Calculated properties

compound; symmetry; case; experiment; theory; remark; result
MnIr2Al4; R-3m; -; -; LDA; -; net magnetization 0.4 μB per atom
TaMo4Se10; P1; -; -; TM; doubtful: it includes the strain energy of another functional's geometry; E_f -0.8 eV/atom
Pb2Y2ZnW2O12; R-3; +1% biaxial strain in the (0001) plane; -; LDA; -; calculated min. direct gap 2.447 eV
Sc2NbSbO8; Cmmm; -; -; GGA-PBEsol; without LO-TO splitting; maximum zone-center phonon frequency (no LO-TO splitting) 780 cm^-1
B2NP; P3m1; -; -; rev-vdW-DF2; -; volume per atom 11 Å^3/atom
ZrPd6Ga; Cmmm; Cmmm order; -; HSE; -; DOS within ~0.4 eV of E_F 0.247 states/eV per atom
aluminium nitride; Fm-3m; -0.75% uniaxial strain along [001]; AlN (F-43m): smallest direct gap = 5.93 eV (film, spectroscopic ellipsometry); r2SCANh; -; calculated min. direct gap 7.441 eV
Os2Au5Si; Pbam; -; -; MS0; -; calculated band-gap energy 0.0 eV
W2PtAl3; R-3m; -; -; WC; -; DOS within ~0.2 eV of E_F 0.497 states/eV per atom
VSi2C3; Cmc21; Cmc21 order with 56% unlike pairs; -; SevenNet-l3i5 (machine-learned potential); -; E_f 0.0 eV/atom
VRh; Cmmm; -1.5% uniaxial strain along [010]; -; GGA-PBEsol; -; "DOS within ~0.2 eV of E_F 0.849 states/eV per atom; Fermi velocity averaged over the Fermi surface 2.756 10⁵ m/s; strain energy 2.269 meV per atom; applied uniaxial stress (σ > 0 for tension) -3.454 GPa"
C4H10N2O4; P212121; -0.5% biaxial strain in the (001) plane; C4H10N2O4 (P212121): a = 5.593, b = 9.827, c = 11.808 Å (diffraction, on the paper's own axes); HSE06+D3; -; "a-axis lattice constant 5.571 Å; lattice constant b 9.479 Å; cell length c 11.74 Å; crystallographic density D_x 1.609 g/cm³; mean nearest-neighbour (NN) spacing 1.092 Å; shortest center-to-vertex distance in the H coordination polyhedron 0.976 Å"
LaY5Bi6; C2/m; -2.4% uniaxial strain along [100]; -; r²SCAN; -; "DOS within ~0.4 eV of E_F 0.126 states/eV per atom; strain energy 4.333 meV per atom; applied uniaxial stress (σ > 0 for tension) -1.738 GPa"
SeO3; Cmcm; -; SeO3 (P-421c): volume = 15.32 Å³/atom (diffraction); r2SCAN+D3(BJ); -; volume per atom 19 Å^3/atom
rock salt neptunium monosulfide; -; -; -; OFR2; -; volume per atom 21 Å^3/atom
Pd5Bi; Cmme; -; -; vdW-DF3-opt1; -; calculated band-gap energy 0.0 eV